C2NbSi (P3m1) was studied in PET-OMat-S (machine-learned potential), where its elastic stiffness constant C44 equals 12.72 GPa and its Poisson's ratio (Voigt–Reuss–Hill average) equals 0.383. Ba6SnPbO2 (Fm-3m) was studied in GGA-PBE (remark: doubtful), where its ΔE_f equals -1.37 eV per atom. Within AM05, BiSb (P63mc) is found to have a ΔE_f of 0.14 eV per atom. Within GGA-PBE, hexagonal GaInO3 is found to have a V/N of 12.0 Å³/atom. Measurements on it find a volume of 11.42 Å³/atom (diffraction). Hg2SSe (P3m1) was studied in r²SCAN, where its V/N equals 27.9 Å³/atom. CoGa9Ni2Sm2 (Cmcm) was studied in GGA-PBE, where its V/N equals 16.4 Å³/atom. Within SCAN, BaHfPt2 (Amm2) (remark: doubtful: it includes the strain energy of another functional's geometry) is found to have a ΔE_f of -0.78 eV per atom. CoGeNiSi (P21) (-1% biaxial strain in the (010) plane) was studied in GGA-PBE, where its V/N equals 11.8 Å³/atom. O3SnZn (R32) was studied in GGA-PBE, where its ΔE_f equals -1.50 eV per atom. Within PBE0@PBE, an isolated sheet of Bi2Te3 (-0.5% biaxial strain in its plane) is found to have an E_vac − E_VBM of 5.92 eV. Within r²SCAN, O6PbSrTi2 (P4/mmm) is found to have a V/N of 12.1 Å³/atom. Within GGA-PBEsol, CdZnGa4O8 (F-43m) is found to have a Poisson's ratio (Voigt–Reuss–Hill average) of 0.338, a longitudinal acoustic velocity (polycrystalline average) of 6.465 km/s, a transverse acoustic velocity v_T in polycrystalline form of 3.195 km/s and a θ_D from the mean sound velocity of 480.5 K.